hexagonal tungsten mononitride (#187)
functional: DFT (PBEsol)
volume: 10.1 Å³/atom
measured: volume = 10.23 Å³/atom (diffraction)

tantalum pentoxide (010) surface (#65), 13.1 Å thin film
functional: r2SCAN meta-GGA
ionization energy: 5.87 eV

B1 yttrium antimonide (110) surface, 8.7 Å thin film
functional: r2SCAN meta-GGA
remark: doubtful: it includes the strain energy of another functional's geometry
surface energy: 1.11 J/m2

niobium tantalum carbide NbTaC (#156), (11-20) surface, 6.3 Å thin film
functional: DFT-LDA
density of states within about 0.2 eV of the Fermi level: 0.951 states/eV per atom

h-scandium nitride, Sb_N center, 1 out of 16
functional: r2SCAN meta-GGA
substitution energy: 7.86 eV

K5Cl4Br (#166), Sr_K center (site 2 of 3), 6.67% Sr-doped
functional: PBE+D3(BJ)
remark: doubtful: the moment doesn't fit the electron count, so bands are partly filled on this k-mesh
net spin moment of the cell: 0.553 μB
largest spin moment on one atom: 0.043 μB

Zn2SeTe (#8), neutral Se_Te center, (11-20) biaxial strain ε = -1.5%, 32-atom cell, relative to the pure elements
functional: DFT (PBEsol)
formation energy: -0.68 eV

orthorhombic lanthanum titanium trioxide (001) surface, 11.0 Å thin film
functional: DFT (PBEsol)
work function: 2.69 eV

Mg2SnPBr3 (#123)
functional: SCAN
density of states within about 0.4 eV of the Fermi level: 0.095 states/eV per atom

hafnium molybdenum lead sulfide HfMoPb2S4 (#187), neutral V_Hf center, 32 atoms per supercell
functional: DFT (PBEsol)
density of states within about 0.4 eV of the Fermi level: 0.390 states/eV per atom

hafnium zirconium nitride HfZr2N3 (#164), (10-10) surface, 8.3 Å thin film
functional: DFT-LDA
work function: 3.56 eV

lithium zirconium antimonide LiZr2Sb3 (#115)
functional: DFT (PBEsol)
density of states within about 0.4 eV of the Fermi level: 0.541 states/eV per atom

α-molybdenum disilicide (#139), Ta_Mo center, 20% Ta-doped
functional: WC
density of states within about 0.4 eV of the Fermi level: 0.230 states/eV per atom

zirconium titanium carbide ZrTiC2 (#59), (010) surface, 6.8 Å thin film
functional: DFT (PBEsol)
remark: doubtful: it includes the strain energy of another functional's geometry
surface energy: 1.78 J/m2

manganese nickel telluride MnNiTe2 (#164), (10-10) surface, 6.9 Å thin film
functional: DFT (PBEsol)
work function: 4.57 eV

yttrium scandium indium nitride YSc3InN5 (#107), (110) surface, 4.6 Å thin film
functional: DFT-LDA
ionization energy: 3.58 eV

Ba3Pd6P3Sb2As (#8)
functional: DFT (PBEsol)
density: 7.374 g/cm³
mean distance to the nearest neighbour: 2.649 Å
lattice constant a: 13.27 Å
lattice constant b: 6.114 Å
lattice constant c: 8.472 Å
β of the conventional cell: 106.7 °

TiWGe2Si2 (F222), (110) surface, 4.1 Å film
functional: rev-vdW-DF2
work function: 4.29 eV

PdInSn (P3m1), (11-20) surface, 6.8 Å film
functional: DFT (PBE)
remark: doubtful
density of states within about 0.2 eV of the Fermi level: 0.483 states/eV per atom

HfNbTiGeO8 (#16)
functional: AM05
remark: doubtful: it includes the strain energy of another functional's geometry
energy of mixing from HfNbTi2O8 and HfNbGe2O8 in the P422 structure: -26.37 meV/atom

ruthenium cobalt nickel silicide RuCoNi2Si8 (#65), Cu_Ni center, 1 out of 4
functional: r2SCAN meta-GGA
density of states within about 0.4 eV of the Fermi level: 0.226 states/eV per atom

LiBeIrCu intermetallic (#216), Zn_Cu center, 1 out of 8
functional: r2SCAN meta-GGA
lattice constant a: 5.564 Å
mean distance from the doped site to its 8 nearest neighbours: 2.449 Å
change in volume per atom: 0.733 %

In4Ga2Se5S (Cm)
functional: PBE+D3(BJ)
hole mass (harmonic mean over directions): 0.164 m_e

gold antimonide Au5Sb (#155), Cd_Sb center, 1 out of 4
functional: TPSS
density of states within about 0.4 eV of the Fermi level: 0.290 states/eV per atom